Computed values

AlB6V2 (P6/mmm, no. 191) by r²SCAN => density ρ 4.46 g cm⁻³, decomposition energy ΔEd (compound minus competing phases) 30 meV atom⁻¹, Fermi-level density of states 0.27 per eV per atom
GAG (Ia-3d, no. 230) by r²SCAN => formation energy from the elements -3.5 eV/atom
AlLa2Ni9 (Cmmm, no. 65) by r²SCAN => formation energy from the elements -0.3 eV/atom; vs experiment: LaNi4.5Al0.5 (alloy, P6/mmm): formation enthalpy -191.8 kJ/mol (298.15 K, solution calorimetry in HCl)
BaZn2P2 (I4/mmm) by r²SCAN => magnetic moment per atom 0.0 Bohr magnetons per atom
CsLaS3Zn (Cmcm, no. 63) by r2SCAN+rVV10 => shear modulus μ 15 GPa, E-modulus 39 GPa
La4ZrN4 (C2/m) by r²SCAN => formation energy from the elements -1.4 eV/atom
zinc silicate (I-42d, no. 122), Li-for-Zn substitution (LiZn) by the study of a defect (r2SCAN, against HSE06's band edges, with one trapped carrier's self-interaction removed) => ΔEf of the defect at midgap under optimal growth conditions for its formation 0.91 eV
(0001)-oriented PdPtTe3 surface (R-3m, no. 166) by r2SCAN+rVV10 => surface energy γ 0.3 J m⁻²
HfN4Zr5 (C2/m, no. 12), B interstitial (B_i) by r²SCAN => interstitial boron binding energy 1.79 eV, volume change on inserting one B atom 5.6 Å³, change in total magnetic moment of the cell on adding one B atom 0.00 Bohr magnetons
SbSnTi (Fddd, no. 70) by r²SCAN => bulk modulus 91 GPa
O32TaZr15 (I222, no. 23) by r²SCAN => formation energy from the elements -3.6 eV/atom
BiScSe3 (Pnma, no. 62) by r2SCAN+rVV10 => density ρ 6.15 g cm⁻³, decomposition energy ΔEd (compound minus competing phases) 17 meV atom⁻¹, cohesive energy (E_coh) 4.16 eV/atom
AlCuS4Sn (P4_122, no. 91) by HSE => calculated direct band gap 1.83 eV, calculated energy gap including spin-orbit interaction 1.76 eV
In6IrO12 (R-3), (0001) surface by r²SCAN => E_ads(H2O) on a metal or metalloid ion -0.84 eV, E_ads(NH3) on a metal or metalloid ion -0.91 eV, relative energy of adsorption ΔEad(H2O) − ΔEad(NH3) at a surface metal or metalloid ion 0.07 eV
double perovskite Ca2FeO6Ta by r2SCAN+U => density ρ 5.86 g cm⁻³, decomposition energy ΔEd (compound minus competing phases) -22 meV atom⁻¹
ZrVTc (Imma) by r²SCAN => density ρ 7.94 g cm⁻³, decomposition energy ΔEd (compound minus competing phases) -6 meV atom⁻¹, cohesive energy (E_coh) 5.90 eV/atom, Fermi-level density of states 0.60 per eV per atom